Simulation summary

TiTa2CN2 in P3m1 / PBEsol+SOC / magnetic moment 0.09 μB per atom
TaW3Mo4 in Pmmm, -1.5% biaxial strain in the (100) plane / DFT (r2SCAN) / volume 15.7 Å³ per atom
BaHBrCl in Pm, at 1 GPa / DFT (r2SCAN) (remark: without LO-TO splitting) / highest zone-center phonon 4382 cm⁻¹
LaLu3Co4Si4 in I4mm / DFT-PBEsol / computed band gap 0.00 eV
K2ThIBr5 in Cm / LAK / computed band gap 4.11 eV
YAu5 in F-43m / DFT-PBEsol / lattice constant a 7.685 Å / density 15.71 g/cm³ / mean distance to the nearest neighbour 2.869 Å
MgHg3ZnTe5 in R3m, +2.4% uniaxial strain along [11-20] / MACE-MPA-0 (machine-learned potential) (remark: without LO-TO splitting) / highest zone-center phonon 245 cm⁻¹
Zn2SnO4 (zinc orthostannate) in I41/amd, at 9 GPa / DFT (r2SCAN) / lowest optical phonon at the zone centre (negative if imaginary) -100.2 cm⁻¹ / mean electronic relative permittivity 4.744 / long-wavelength refractive index (mean over directions) 2.178; vs lab value: Zn2SnO4 (Fd-3m): electronic permittivity = 4.06 (film, optical reflectance); Zn2SnO4 (Fd-3m) at ambient pressure: refractive index = 2
MgZnO2 in Pmmn, -1.5% (100) biaxial strain / B1WC / computed band gap 4.00 eV; vs lab value: Mg0.5Zn0.5O (alloy): band gap = 4.5 eV (film)
CaC4S4 in I41/amd / DFT (r2SCAN) / density 1.672 g/cm³ / mean distance to the nearest neighbour 1.663 Å / lattice constant a 8.846 Å / lattice constant c 10.98 Å / mean distance from the S site to its first shell of neighbours 1.692 Å
Sn5C4Ge in I-4m2 / DFT-PBEsol / formation energy 0.74 eV per atom
CsAg3Se2 in P-3m1 / DFT-PBEsol (remark: without LO-TO splitting) / highest zone-center phonon 271 cm⁻¹
PbTi4O9 in C2 / DFT (LDA) (remark: doubtful: it includes the strain energy of another functional's geometry) / formation energy -3.08 eV per atom
TaWV2Ge2 in P4mm / hybrid DFT (HSE06) / volume 14.7 Å³ per atom
SbNbO4 in P21/c / DFT-PBEsol / mean electronic relative permittivity 6.165 / long-wavelength refractive index (mean over directions) 2.483; vs lab value: SbNbO4 (stibiocolumbite, Pna21): refractive index = 2.419 (at 589 nm, middle principal value, natural mineral, may contain Ta)
ZrTaNb2N4 in Pmm2 / DFT-PBEsol / phonon-limited resistivity at 300 K 24.8 μΩ cm
BaZnO2 (barium zincate) in Cmcm / vdW-DF-cx (remark: doubtful: it includes the strain energy of another functional's geometry) / formation energy -2.21 eV per atom
FrNa2AsSe4 in I-42m, fixed FrNa2AsS4 cell / r²SCAN+D3(BJ) / computed band gap 1.50 eV
φ-AgIn2, -3% (001) biaxial strain / DFT (r2SCAN) (remark: doubtful: the k-mesh, or the interpolation on it, may be too coarse) / energy relative to the unstrained cell 13.69 meV/atom
Ta3Ga4 in Immm / DFT-PBEsol / formation energy -0.11 eV per atom
V4C2AsP3 in Pm / rVV10 / formation energy -0.34 eV per atom
AlB3P4 in Cm / AM05 / computed band gap 0.38 eV
CsRbCl2 in P4/mmm / PET-MAD-S 1.6+D3(BJ) (machine-learned potential) (remark: without LO-TO splitting) / highest zone-center phonon 161 cm⁻¹
MnFePt2Ni4 in C222 / AM05 / density of states within about 0.4 eV of the Fermi level 1.265 states/eV per atom / spin polarisation near the Fermi level -17.72 % / largest spin moment on one atom 3.213 μB